r2SCAN+rVV10 run on CuSeS [P213] finished: volumetric mass density = 5.56 g/cc, energy relative to competing phases = 33 meV per atom, cohesive energy of the solid = 3.46 eV/atom, density of states at the Fermi energy = 0.53 per eV per atom
r2SCAN+rVV10 run on ordered In0.25Ga0.75 [Cmcm] finished: formation energy per atom = 0.07 eV/atom
r2SCAN+rVV10 run on ZrBiYPbO6 [R3], (0001) surface plane (remark: may be polar) finished: specific surface energy = 1.21 J/m2
r2SCAN+rVV10 run on TaBaO3 [Pm-3m], (1 0 0) surface plane finished: specific surface energy = 1.52 J/m2
r2SCAN run on IrZrMgCa6 [P4/nmm] finished: magnetization M = 0.00 μB/atom
r2SCAN run on HgBiBa2O6 [Fm-3m] finished: atomic volume = 15.7 Å^3/atom
r2SCAN run on Al4Ga3AgTl2S12 [P21] finished: incompressibility = 30 GPa
Boltzmann equation in PET-MAD, on a structure that the potential relaxed and DFT didn't run on AlMg2LiS4 [I-4], temperature: 300 finished: proportion of lattice thermal conductivity due to interband phonon tunnelling at 300 K (Boltzmann transport, machine-learned interatomic potential) = 0.57 %, 4ph share of the total scattering rate of heat-carrying phonons at 300 K (phonon BTE with an ML potential) = 8.2 %, κ-weighted median phonon MFP (MLIP, BTE, 300 K) = 103.8 nm, BTE-calculated a-axis lattice thermal conductivity κL at T = 300 K using a machine learning potential (MLP) = 20.40 W m⁻¹ K⁻¹, lattice contribution to the thermal conductivity along b at 300 K (Boltzmann transport, ML interatomic potential) = 20.40 W m⁻¹ K⁻¹, κL along c at 300 K (MLIP-BTE) = 17.84 W m⁻¹ K⁻¹
r2SCAN+rVV10 run on Rb2PtAs2 [Cmcm] finished: formation energy per atom = -0.41 eV/atom
r2SCAN run on Sn4BiPTe4 [R3m] finished: formation energy per atom = -0.18 eV/atom
r2SCAN run on Tl2Te2O7 [P1] finished: magnetization M = 0.00 μB/atom
r2SCAN run on BaSeO3 [Cc] finished: highest piezoelectric coupling k² for thickness-longitudinal vibration = 16.5 %, maximum longitudinal piezoelectric strain coefficient = 69.8 pC/N, maximum longitudinal piezoelectric constant e33 = 1.02 C/m², maximum effective transverse piezoelectric coefficient e31,f = 0.97 C/m², highest longitudinal piezoelectric g constant = 454.4 mV m/N, maximum energy harvesting figure of merit e31,f²/ε = 6.4 GPa
Meep, on r2SCAN run on Th4Al5ZnLa3CaSi6O10 [R3m] finished: extinction ratio of the wire-grid polariser at a wavelength of 365 nm = 30.2 dB, wire grid polarizer transmission (365 nm) = 65 %
an independent-particle absorption spectrum (r2SCAN+D4, shifted to HSE06's gap) run on α-GeS finished: calculated absorption onset relative to the band gap = 0.70 eV, birefringence value (Δn) at λ = 589 nm = 0.171, index of refraction at 589 nm = 3.66; vs lab value: refractive index = 3.5 (single crystal, 298 K, zero-frequency limit, electronic part only)
PBEsol run on Sc7As5Te2 [R-3m], (01-18) surface plane finished: specific surface energy = 1.03 J/m2
PBE0 run on ZnSiO3 [Pnma] finished: atomic volume = 8.2 Å^3/atom; vs lab value: ZnSiO3 (C2/c): volume = 11.05 Å³/atom (diffraction)
optB86b-vdW run on TaSe3 [P21/m] finished: atomic volume = 21.4 Å^3/atom
r2SCAN+rVV10 run on In3TaSe4 [I-43m] finished: calculated band-gap energy = 1.86 eV
r2SCAN run on V3Al2Na3O12 [Ia-3d] finished: rigidity modulus = 65 GPa, Young's modulus of elasticity = 163 GPa
HSE06 run on MgAs2O6 [P-31m] finished: calculated smallest direct band-gap energy Eg,dir = 5.61 eV, volumetric mass density = 5.02 g/cc, energy relative to competing phases = -38 meV per atom
PBEsol run on Mo3GeSi5 [Fmm2] finished: formation energy per atom = -0.53 eV/atom
AMSET without the carriers' screening of phonons (r2SCAN's bands fitted to HSE06's, with spin-orbit coupling) run on Sr4Sb2Te [I-42d], temperature: 300, bands: hse06, carriers: electrons, doping: 19 finished: electron mobility at 300 K (AMSET) = 11 cm²/(V s), second-best-axis μn at 300 K computed with AMSET = 10 cm²/(V s), ratio of POP to total scattering rate for electrons in the pristine crystal at T = 300 K = 96 %, electron POP scattering rate at 300 K (undoped crystal) = 143.8 per ps, electron mobility at n = 10¹⁹ cm⁻³ and 300 K (AMSET) = 9 cm²/(V s), n-type electrical conductivity from AMSET at a carrier density of 10¹⁹ cm⁻³ and T = 300 K = 15 S/cm
HSE06 run on Zn6As2Se3 [I-4m2] finished: calculated band-gap energy = 1.05 eV
Boltzmann equation in the hybrid HSE06 run on zinc-blende BeO, temperature: 300 finished: HSE06-BTE ⟨κl⟩ at 300 K = 468.12 W m⁻¹ K⁻¹, smallest principal value of the HSE06 BTE lattice thermal conductivity tensor at 300 K = 468.12 W m⁻¹ K⁻¹, lattice thermal conductivity anisotropy ratio κ_max/κ_min at 300 K (BTE, HSE06) = 1.00, mean relative phonon linewidth at 300 K (BTE, HSE06) = 0.16 %, relative coherence contribution to the lattice thermal conductivity at 300 K (BTE, HSE06) = 0.24 %; vs lab value: BeO (P63mc): thermal conductivity = 272 W/(m K) (ceramic, 300 K, 2% porosity)
r2SCAN run on phenacite-type Ge3N4 finished: calculated band-gap energy = 2.67 eV
HSE06 run on NbNaO2 [P63/mmc] (remark: without LO-TO splitting) finished: highest optical phonon frequency at Γ = 715 cm-1
r2SCAN+rVV10 run on Zn3GeP2Se2 [P-4m2], temperature: 300 finished: highest principal lattice thermal conductivity (LTC) at 300 K from an r2SCAN phonon BTE calculation = 19.16 W m⁻¹ K⁻¹, average LTC at 300 K excluding isotope scattering, from r2SCAN Boltzmann transport calculations = 18.14 W m⁻¹ K⁻¹, fractional four-phonon contribution to the inverse lifetime of heat-carrying phonons at 300 K from Boltzmann transport theory at the r2SCAN level = 12.0 %, phonon mean-free-path at a normalised accumulated thermal conductivity of 0.5 at 300 K (Peierls–Boltzmann equation, r²SCAN) = 216.3 nm, lattice thermal conductivity along the a axis at 300 K from the Boltzmann transport equation with r2SCAN = 19.16 W m⁻¹ K⁻¹, κ_lat,b (300 K, BTE, r2SCAN) = 19.16 W m⁻¹ K⁻¹
DD-r2SCANH with spin-orbit coupling run on La2O2Te [I4/mmm] finished: calculated band-gap energy = 3.11 eV
Boltzmann equation in r2SCAN+rVV10, with P's mass set to 80 run on MoP2S2 [P3m1], temperature: 300, mass of: P, mass: 80.0 finished: average lattice thermal conductivity at 300 K (BTE, r2SCAN) with the atomic mass of one element changed = 45.51 W m⁻¹ K⁻¹, largest principal value of the r2SCAN BTE lattice thermal conductivity tensor at 300 K with the mass of one element artificially altered = 67.90 W m⁻¹ K⁻¹, lattice thermal conductivity along the least conductive direction at 300 K (BTE, r2SCAN, one element's atomic mass modified) = 0.72 W m⁻¹ K⁻¹, lattice thermal conductivity anisotropy κ_max/κ_min at 300 K with one element's mass changed (BTE, r2SCAN) = 94.04, mean phonon thermal conductivity of the isotopically pure crystal at 300 K from the Boltzmann transport equation in r2SCAN, with the mass of one element altered = 49.53 W m⁻¹ K⁻¹, mean relative phonon linewidth at 300 K (BTE, r2SCAN, one element's mass changed) = 0.30 %
r2SCAN run on Ti2ScB2N2 [P-3m1] finished: formation energy per atom = -1.65 eV/atom
HSE06 run on ordered HgAs1.5P0.5 [P21] finished: calculated smallest direct band-gap energy Eg,dir = 1.13 eV
HSE06 run on BeGa2O4 [Pnma] finished: a-axis lattice thermal conductivity at 300 K (BTE, HSE06) = 6.79 W m⁻¹ K⁻¹, lattice thermal conductivity along the b axis at 300 K from the Boltzmann transport equation with HSE06 = 10.46 W m⁻¹ K⁻¹, c-axis lattice thermal conductivity at 300 K from the Boltzmann transport equation with HSE06 = 13.41 W m⁻¹ K⁻¹, phonon mean free path at 50% cumulative lattice thermal conductivity at 300 K (BTE, HSE06) = 50.7 nm, average isotopically pure lattice thermal conductivity at 300 K (BTE, HSE06) = 10.34 W m⁻¹ K⁻¹, relative weight of the four-phonon channel in the scattering of phonons that carry heat, from HSE06-based Boltzmann transport at 300 K = 5.0 %